Simulation summary

[PET-OMat-S (machine-learned potential)] Heusler Co2FeSi: formation energy = -0.4 eV/atom; vs expt.: formation enthalpy = -154 kJ/mol (powder, 298 K, high-temperature direct synthesis calorimetry)
[PET-OMAD-S (machine-learned potential)] Sn2Si5Ge7 in Imm2, Imm2 order with 48% unlike pairs: formation energy = 0.0 eV/atom
[r²SCAN] CoTiAl in F-43m: formation energy = 0.5 eV/atom
[r²SCAN] Nb5ZrN6 in #155: formation energy = -1.4 eV/atom